DFT results

Q: What does PBEsol give for tetragonal cesium tetrachloropalladate(II) (Cs$_{2}$PdCl$_{4}$) (space group No. 123)?
A: The unit-cell edge length a is 7.380 Å, the c-axis lattice parameter is 4.619 Å, the theoretical density is 3.393 g/cm^3, the average nearest-neighbor distance ⟨d$_{NN}$⟩ is 2.639 Å and the mean Cs–neighbor distance (8 nearest neighbors) is 3.499 Å.
In the lab, it shows a = 7.41, c = 4.676 Å (X-ray powder diffraction) and a density of 3.39 g/cm³ (tetragonal).

Q: What does PBEsol give for rhombohedral ordered HgSe$_{0.5}$Te$_{0.5}$ (space group No. 160)?
A: The unit-cell edge length a is 4.477 Å and the c-axis lattice parameter is 21.97 Å.

Task: estimate the PBEsol result for rhombohedral intermetallic TlAl (space group No. 166).
Answer: unit-cell edge length a 3.256 Å, theoretical density 8.318 g/cm^3, average nearest-neighbor distance ⟨d$_{NN}$⟩ 3.140 Å and mean Tl–neighbor distance (12 nearest neighbors) 3.198 Å

Task: estimate the LDA result for a Ni dopant on a Fe site ($\mathrm{Ni_{Fe}}$) in hexagonal intermetallic Cr$_{3}$Fe$_{3}$Ir$_{2}$ (space group No. 187) (1-in-9 replacement).
Answer: unit-cell edge length a 5.084 Å, c-axis lattice parameter 4.015 Å, average bond length at the dopant site (12 nearest neighbors) 2.519 Å and per-atom volume change ΔV/V$_{0}$ 0.077 %

Task: estimate the r2SCAN result for a W dopant on a Sb site ($\mathrm{W_{Sb}}$) in trigonal lead metaantimonate (PbSb$_{2}$O$_{6}$) (space group No. 162) (1-in-12 replacement).
Answer: unit-cell edge length a 5.327 Å, c-axis lattice parameter 5.381 Å, average bond length at the dopant site (6 nearest neighbors) 1.968 Å and per-atom volume change ΔV/V$_{0}$ -0.170 %

Task: estimate the PBE result for a N dopant on a C site ($\mathrm{N_{C}}$) (site 1 of 4) in orthorhombic HfSi$_{5}$C$_{4}$Ge$_{2}$ (space group No. 25) (12.5% N substitution) (remark: doubtful: the cells may differ in a second way, such as a distortion that only some of them made, so their differences needn't come from the stated change).
Answer: unit-cell edge length a 3.408 Å, unit-cell parameter b 3.320 Å, c-axis lattice parameter 15.21 Å, average bond length at the dopant site (4 nearest neighbors) 1.972 Å and per-atom volume change ΔV/V$_{0}$ -0.699 %

Q: What does PBEsol give for pyrite palladium diselenide?
A: The unit-cell edge length a is 6.152 Å.

Task: estimate the PBEsol result for a Sn dopant on a Sb site ($\mathrm{Sn_{Sb}}$) (next to 3 B and 1 Ga) in rhombohedral GaBSb$_{2}$ (space group No. 160) (1-in-14 replacement).
Answer: unit-cell edge length a 3.958 Å, c-axis lattice parameter 20.17 Å, average bond length at the dopant site (4 nearest neighbors) 2.434 Å and per-atom volume change ΔV/V$_{0}$ -0.846 %

Task: estimate the r2SCAN result for a Sb dopant on a Sn site ($\mathrm{Sb_{Sn}}$) in monoclinic intermetallic Na$_{6}$ZnSn$_{2}$ (space group No. 12) (25% Sb substitution).
Answer: unit-cell edge length a 9.964 Å, unit-cell parameter b 5.419 Å, c-axis lattice parameter 9.349 Å, ⟨d$_{NN}$⟩ at the dopant site 2.619 Å and per-atom volume change ΔV/V$_{0}$ -0.879 %

Q: What does r2SCAN give for a C dopant on a N site ($\mathrm{C_{N}}$) (next to 1 Hf, 1 Ti and 4 Zr) in monoclinic HfZr$_{2}$Ti$_{2}$N$_{5}$ (hafnium zirconium titanium nitride) (space group No. 8) (1-in-15 replacement)?
A: The unit-cell edge length a is 10.46 Å, the unit-cell parameter b is 3.160 Å, the c-axis lattice parameter is 7.736 Å, the average bond length at the dopant site (6 nearest neighbors) is 2.243 Å and the per-atom volume change ΔV/V$_{0}$ is 0.492 %.

Q: What does PBE give for AgCu2Sn (space group Ama2)?
A: The unit-cell edge length a is 4.450 Å, the unit-cell parameter b is 10.16 Å, the c-axis lattice parameter is 5.797 Å, the theoretical density is 8.961 g/cm^3, the average nearest-neighbor distance ⟨d$_{NN}$⟩ is 2.700 Å and the smallest interatomic separation is 2.656 Å.

Task: estimate the PBEsol result for rhombohedral ordered Sc$_{0.75}$In$_{0.25}$N (space group No. 166).
Answer: unit-cell edge length a 3.202 Å, c-axis lattice parameter 31.04 Å, theoretical density 5.526 g/cm^3, average nearest-neighbor distance ⟨d$_{NN}$⟩ 2.243 Å and smallest interatomic separation 2.223 Å

Task: estimate the PBEsol result for In2GaAlSb4 (space group Pm).
Answer: unit-cell edge length a 6.307 Å, unit-cell parameter b 4.476 Å and c-axis lattice parameter 8.963 Å

Task: estimate the PBE result for calcite-type ScBO3 (space group R-3c).
Answer: unit-cell edge length a 4.793 Å and c-axis lattice parameter 15.46 Å
Experimentally, it has a = 4.748, c = 15.262 Å (diffraction).

Q: What does r2SCAN give for Hf2Ag (space group I4/mmm)?
A: The unit-cell edge length a is 3.199 Å and the c-axis lattice parameter is 11.92 Å.

Q: What does PBE give for Ga5As3Sb2 (space group C2)?
A: The unit-cell edge length a is 13.24 Å, the unit-cell parameter b is 5.940 Å, the c-axis lattice parameter is 9.368 Å, the theoretical density is 5.192 g/cm^3, the average nearest-neighbor distance ⟨d$_{NN}$⟩ is 2.534 Å and the β angle of the conventional unit cell is 134.8 degrees.

Q: What does PBEsol give for stannite CCdTS?
A: The unit-cell edge length a is 5.536 Å and the c-axis lattice parameter is 10.84 Å.
Experiment gives Cu2CdSnS4 (I-42m) a = 5.586, c = 10.83 Å (298 K).

Task: estimate the PBE result for monoclinic In$_{2}$AlAs$_{3}$ (indium aluminum arsenide) (space group No. 8).
Answer: unit-cell edge length a 7.383 Å, unit-cell parameter b 12.78 Å and c-axis lattice parameter 4.263 Å

Q: What does r2SCAN give for fluorite-type Al2Cu (space group Fm-3m)?
A: The unit-cell edge length a is 5.733 Å, the theoretical density is 4.143 g/cm^3, the average nearest-neighbor distance ⟨d$_{NN}$⟩ is 2.482 Å and the smallest interatomic separation is 2.482 Å.
Measurements on Al2Cu (I4/mcm) find a density of 4.35 g/cm³.

Task: estimate the PBEsol result for InGa2ScO6 (space group Cm).
Answer: unit-cell edge length a 12.14 Å, unit-cell parameter b 3.135 Å, c-axis lattice parameter 6.344 Å, theoretical density 5.655 g/cm^3, average nearest-neighbor distance ⟨d$_{NN}$⟩ 1.938 Å and mean Sc–neighbor distance (6 nearest neighbors) 2.127 Å

Task: estimate the PBEsol result for a Zn dopant on an In site ($\mathrm{Zn_{In}}$) (4-fold site) in monoclinic In$_{2}$GaAlO$_{6}$ (indium gallium aluminum oxide) (space group No. 8) (1-in-6 replacement).
Answer: unit-cell edge length a 12.66 Å, unit-cell parameter b 3.179 Å, c-axis lattice parameter 5.931 Å, average bond length at the dopant site (4 nearest neighbors) 1.907 Å and per-atom volume change ΔV/V$_{0}$ 1.125 %

Q: What does LDA give for tetragonal Sr$_{2}$WCrO$_{6}$ (strontium tungsten chromium oxide) (space group No. 123)?
A: The unit-cell edge length a is 3.890 Å, the c-axis lattice parameter is 7.656 Å, the theoretical density is 7.267 g/cm^3, the average nearest-neighbor distance ⟨d$_{NN}$⟩ is 2.060 Å and the mean W–neighbor distance (6 nearest neighbors) is 1.937 Å.

Task: estimate the PBEsol result for rhombohedral CoPtOSe (space group No. 160).
Answer: unit-cell edge length a 3.075 Å, c-axis lattice parameter 19.85 Å, theoretical density 10.70 g/cm^3, average nearest-neighbor distance ⟨d$_{NN}$⟩ 2.050 Å and smallest interatomic separation 1.980 Å

Q: What does r2SCAN+rVV10 give for C substituting for P in BP (space group R3m) (1 in 25)?
A: The unit-cell edge length a is 3.182 Å, the c-axis lattice parameter is 11.15 Å, the average bond length at the dopant site (3 nearest neighbors) is 1.552 Å and the per-atom volume change ΔV/V$_{0}$ is -2.187 %.

Task: estimate the PBEsol result for Al6SbAs5 (space group P31m).
Answer: unit-cell edge length a 7.037 Å and c-axis lattice parameter 6.681 Å

Task: estimate the PBEsol result for Ge substituting for Al (site 1 of 3) in NiAl5 (space group C2/m) (under +4.5% of biaxial strain in the (001) plane ({111} on the underlying cubic axes), 20% Ge).
Answer: unit-cell edge length a 4.926 Å, unit-cell parameter b 8.696 Å, c-axis lattice parameter 4.608 Å, average bond length at the dopant site (12 nearest neighbors) 2.823 Å and per-atom volume change ΔV/V$_{0}$ 0.298 %

Task: estimate the PBEsol result for tetragonal intermetallic WNi (space group No. 123).
Answer: unit-cell edge length a 2.650 Å, c-axis lattice parameter 3.691 Å, theoretical density 15.54 g/cm^3, average nearest-neighbor distance ⟨d$_{NN}$⟩ 2.630 Å and smallest interatomic separation 2.630 Å

Task: estimate the PBEsol result for CuPt-ordered InAs$_{0.5}$Sb$_{0.5}$.
Answer: unit-cell edge length a 4.462 Å, c-axis lattice parameter 21.87 Å, theoretical density 5.633 g/cm^3, average nearest-neighbor distance ⟨d$_{NN}$⟩ 2.686 Å and smallest interatomic separation 2.636 Å

Task: estimate the PBEsol result for a Zr dopant on a Ti site ($\mathrm{Zr_{Ti}}$) in cubic BTO (space group No. 221) (1-in-8 replacement).
Answer: unit-cell edge length a 4.011 Å, average bond length at the dopant site (6 nearest neighbors) 2.077 Å and per-atom volume change ΔV/V$_{0}$ 2.033 %

Task: estimate the PBEsol result for rock-salt lithium chloride.
Answer: unit-cell edge length a 5.062 Å
When it is measured, a = 5.14 Å (rock-salt, 323 K, salt in PDMS foam, dry N2, partly dehydrated, in situ XRD).

Task: estimate the PBEsol result for hexagonal lanthana (space group No. 164).
Answer: unit-cell edge length a 3.905 Å, c-axis lattice parameter 6.036 Å, theoretical density 6.788 g/cm^3, average nearest-neighbor distance ⟨d$_{NN}$⟩ 2.418 Å and mean La–neighbor distance (7 nearest neighbors) 2.508 Å
In experiments on it, a = 3.94, c = 6.13 Å (hexagonal) and the density is 6.51 g/cm³ (approximate).

Task: estimate the PBE+D3(BJ) result for CdI2-type platinum diselenide.
Answer: unit-cell edge length a 3.773 Å, c-axis lattice parameter 4.793 Å, theoretical density 9.919 g/cm^3, average nearest-neighbor distance ⟨d$_{NN}$⟩ 2.527 Å and average interlayer spacing 4.793 Å
As measured, it has a = 3.724, c = 5.062 Å (trigonal, C6) and a density of 9.53 g/cm³.